Calculated properties

- PtCuS2 in #123: r2SCAN volume 15.2 Å³ per atom
- ordered Sc0.6Ga0.4N in #12: SevenNet-0 (machine-learned potential) volume 10.8 Å³ per atom
- BiSbSeTe2 in R3m: PBE+D3(BJ) volume 30.5 Å³ per atom
- HfWC in #156: PBEsol volume 13.8 Å³ per atom
- ordered AgMg1.5Zn0.5 in #194: LDA volume 17.5 Å³ per atom
- ordered Nb0.8Ta0.2W0.4Mo0.6 in #38: PBE volume 16.9 Å³ per atom
- spinel CdAl2S4: PBEsol volume 19.3 Å³ per atom; vs experiment: CdAl2S4 (I-4): volume 22.82 Å³/atom (diffraction)
- ordered BiSb0.75As0.25 in #160: PBEsol volume 31.3 Å³ per atom
- tetradymite-type Sb2SeTe2 in R-3m: MACE-MPA-0+D3(BJ) (machine-learned potential) volume 29.8 Å³ per atom; vs experiment: volume 30.32 Å³/atom (302 K, diffraction)
- GaP: revPBE volume 21.7 Å³ per atom; vs experiment: volume 20.24 Å³/atom (diffraction)
- CsCdIBr2 in #123: r2SCAN volume 37.0 Å³ per atom
- ZrTiPd2Sn2 in P-4m2: PBEsol volume 20.1 Å³ per atom
- chalcopyrite AgGaSe2 in I-42d: PBEsol volume 24.3 Å³ per atom; vs experiment: volume 24.26 Å³/atom (diffraction)
- Y2BiO2 in #139: r2SCAN volume 20.2 Å³ per atom
- WSeS in P-3m1: PBE+D3(BJ) volume 18.6 Å³ per atom
- Mg2PdZn in #123: PBEsol volume 16.3 Å³ per atom
- ordered AlP0.4As0.6 in #44: PBEsol volume 21.9 Å³ per atom
- GaTeCl in #58: PET-OMat-S+D3(BJ) (machine-learned potential) volume 28.5 Å³ per atom; vs experiment: volume 28.80 Å³/atom (diffraction)
- YNbSi4 in #38: PBE volume 17.3 Å³ per atom
- ScInAl2O6 in #146: SevenNet-l3i5 (machine-learned potential) volume 10.3 Å³ per atom
- TlBiSSe in #12: SevenNet-l3i5 (machine-learned potential) volume 29.2 Å³ per atom
- ordered W0.2Mo0.8 in #87: EAM (force field) volume 15.7 Å³ per atom
- spinel MgAl2S4: PBEsol volume 18.7 Å³ per atom; vs experiment: MgAl2S4 (Pnma): volume 19.10 Å³/atom (diffraction)
- ordered PdCd1.5Hg0.5Al in #6: PBEsol volume 18.4 Å³ per atom